Within PBE, double perovskite Ba₂MnMoO₆ is found to have a largest atomic moment of 4.01 μB, a magnetisation of 0.00 T and a lead of parallel spins over the best other order of -26 meV per magnetic atom. As measured, it has an ordered moment of 4.04 μB (cubic rock-salt-ordered double perovskite, powder, for Mn, neutron diffraction). Within r²SCAN, CsNb₃S₆ (cesium niobium sulfide) in P-62m is found to have an energy of formation of -1.42 eV per atom. Within r²SCAN+U+rVV10, K2Mn3Br8 in R-3m is found to have a computed least direct gap of 3.60 eV. LaSb₂ (lanthanum antimonide) in P4/nmm was studied in r²SCAN, where its energy of formation equals -0.89 eV per atom. As measured, LaSb2 (Cmce) has a formation enthalpy of -276 kJ/mol (300 K, direct-reaction isoperibol calorimetry). Within r²SCAN+rVV10, La₂S₃ (lanthanum sulfide) in Cmcm is found to have a net moment of 0.00 μB per atom. Within PBE, UCu₄In intermetallic in F-43m is found to have a volume of 16.4 Å³ per atom. Within HSE06, ICl₃ in P-1 is found to have a computed least direct gap of 2.65 eV. AgBaYTe₃ (silver barium yttrium telluride) in Cmcm was studied in r²SCAN+rVV10, where its energy of formation equals -1.49 eV per atom.